crystal  symmetry  method  cell volume per atom [Å3/atom]  expt.
SrScZn2Ga2  P-3m1  PBEsol  20  -
c-Zr3N4  I-43d  HSE06  11  volume 10.94 Å³/atom (diffraction)
RbRhTe2  R-3m, No. 166  LAK  31  -
ordered GaP0.25As0.25Sb0.5  Pmm2, No. 25  PBEsol+D4+SOC  24  -